Simulation summary

| crystal | space group | case | observed | theory | remark | result |
|---|---|---|---|---|---|---|
| CoRh2 | Fm-3m, No. 225 | - | - | DFT (PBEsol) | doubtful | DOS near E_F (about ±0.2 eV) 1.730 states/eV per atom |
| BaSr2MgSi2O8 | P-3m1 | - | - | DFT (r2SCAN) | without LO-TO splitting | top zone-centre optical mode 1013 cm^-1 |
| AlGaO3 | R3c, No. 161 | +2.4% biaxial strain in the (0001) plane | AlGaO3 (alloy, R-3c): band gap 6.45 eV (film, XPS energy-loss onset) | DFT (LDA) | - | calculated energy gap 3.73 eV |
| TaNb3P4 | C2, No. 5 | -0.5% uniaxial strain along [100] | - | DFT (PBEsol) | - | lattice parameter a 4.670 angstrom; cell parameter along the b axis 11.31 angstrom; unit-cell edge length c 4.692 angstrom; ρ_calc 7.817 g/cm^3; mean nearest-neighbor separation 2.513 angstrom; minimum first-shell distance around Ta 2.513 angstrom |
| CSiO4 | P-6m2, No. 187 | - | - | DFT (PBEsol) | - | cell volume per atom 13.4 A^3/atom |
| GdLaPd4 | F-43m | +2% biaxial strain in the (001) plane | - | DFT (PBEsol) | - | largest local spin magnetic moment μ_spin 6.764 μB; energy difference ΔE with respect to the unstrained lattice 5.461 meV per atom; average in-plane stress (tensile positive) 2.252 GPa |
| CuPt-ordered InGaP2 | R3m | +2% biaxial strain in the (0001) plane, other dimensions held | - | DFT (LDA) | - | lowest optical phonon frequency at Γ (imaginary shown as negative) 65.13 cm^-1 |
| SbVSe4 | - | 2D sheet | - | RPBE | - | magnetic moment 0.17 μ_B/atom |
| MgAl2HfO6 | P-3m1, No. 164 | - | - | DFT (PBEsol) | - | cell volume per atom 10.5 A^3/atom |
| YGaAlN3 | P1, No. 1 | - | - | PET-OMAD-S (machine-learned potential) | - | cell volume per atom 12.7 A^3/atom |
| HfGeO4 | I41/a | +0.75% uniaxial strain along [110] | - | SevenNet-0 (machine-learned potential) | - | lowest optical phonon frequency at Γ (imaginary shown as negative) 121.8 cm^-1 |
| ZrPCl | P-4m2, No. 115 | at 1 GPa | - | TPSS | - | hole effective mass (harmonic mean over directions) 0.792 m₀ |
| CoSn2P2O10 | P21/c, No. 14 | - | - | PBE+U | - | cell volume per atom 12.7 A^3/atom |
| GaBNP | P3m1, No. 156 | at 15 GPa | - | DFT (PBEsol) | without LO-TO splitting | top zone-centre optical mode 980 cm^-1 |
| V2Co3Cu3 | C2/m, No. 12 | -3% uniaxial strain along [001] | - | RPBE | - | DOS near E_F (about ±0.2 eV) 0.634 states/eV per atom |
| Ag3AsO4 | P-43n | - | formation enthalpy -634 kJ/mol (powder, 298 K, tabulated standard enthalpy) | MACE-MPA-0 (machine-learned potential) | - | E_f -0.75 eV atom⁻¹ |
| SrPbZr2O6 | Pmm2, No. 25 | - | - | DFT (LDA) | - | ρ_calc 6.807 g/cm^3; lattice parameter a 4.078 angstrom; cell parameter along the b axis 8.196 angstrom; unit-cell edge length c 4.184 angstrom; average nearest-neighbor distance at the 12-coordinate Sr site 2.894 angstrom |
| YNbO4 (yttrium niobate) | P-4m2, No. 115 | - | YNbO4 (M fergusonite (monoclinic), C2/c): highest zone-centre phonon 815 cm⁻¹ (powder, Raman-active modes only, Raman spectroscopy) | DFT (PBEsol) | without LO-TO splitting | top zone-centre optical mode 648 cm^-1 |
| W2MoO9 | P4/mmm, No. 123 | at 5 GPa | - | DFT (PBE) | - | cell volume per atom 13.7 A^3/atom |
| GeSb2STe3 | - | sheet, +1.6% uniaxial strain along a shortest lattice vector | - | hybrid DFT (HSE06) | - | calculated energy gap 0.36 eV |
| MnVCS | P3m1, No. 156 | - | - | DFT (PBEsol) | - | magnetic moment 0.42 μ_B/atom |
| SiGe | P3m1, No. 156 | - | - | DFT (LDA) | - | θ_D from the mean sound velocity 455.7 K |
| Cu2SnS3 (dicopper tin trisulfide) | Cc, No. 9 | - | - | revPBE | - | calculated energy gap 0.00 eV |
| CuAlAsBr | I212121, No. 24 | +1.6% biaxial strain in the (001) plane, other dimensions held | - | DFT (PBE) | - | energy difference ΔE with respect to the unstrained lattice 3.614 meV per atom; average in-plane stress (tensile positive) 1.425 GPa |